DFT results

Formula; Space group; Case; experimental value; Theory; Remark; Cell volume per atom [Å3/atom]
Ag2HgGeSOTe2; P1; -0.5% biaxial strain in the (001) plane; -; r²SCAN; doubtful: it relaxed to a cell whose proportions differ from the given one's by over 8%; 24.3
CoPt2; I4/mmm; -1% biaxial strain in the (001) plane; -; GGA-PBEsol; -; 13.5
Na2PbBr4 (sodium lead bromide); C2/m; -; -; r²SCAN; -; 31.9
ordered Ga0.5Al0.5As; P3m1; -; -; r2SCAN+SOC; -; 22.8
La2CoRu2Ni intermetallic; C2/m; -; -; optPBE-vdW; -; 18.1
Tl2O (thallium oxide); R-3m; -; volume = 22.51 Å³/atom (diffraction); MACE-MPA-0+D3(BJ) (machine-learned potential); -; 24.5
Ruddlesden–Popper Sr3V2O7; I4/mmm; -; -; CHGNet 0.3.0 (machine-learned potential); -; 13.0
C6H18N8O6Te2; P-1; -; -; r2SCAN+D3(BJ); doubtful: two programs disagree under rVV10; 9.6
C36H22Br3N10; P-1; -; volume = 12.88 Å³/atom (293 K, diffraction); rVV10; doubtful; 11.8
MnAu5Ag2 intermetallic; I4/mmm; -; -; SevenNet-0 (machine-learned potential); -; 17.5
SeO2Cl2; Fdd2; at p = 4 GPa; -; r2SCAN+D3(BJ); -; 18.5
Ti2Pd2GaSb (titanium palladium gallium antimonide); Pmn21; -; -; HSE06; -; 18.4
Zr5Al4 intermetallic; P63/mcm; -; -; HSE06; -; 19.7
VRh3 intermetallic; Pm-3m; -; volume = 13.66 Å³/atom (diffraction); r2SCAN+rVV10; -; 13.4
Cu2CdGeS2Te2; Fmm2; uniaxial strain ∥ [001]: +1.5%; -; GGA-PBEsol; -; 23.5
InAl5P2As4; P3m1; -; -; GFN1-xTB (tight binding); -; 22.3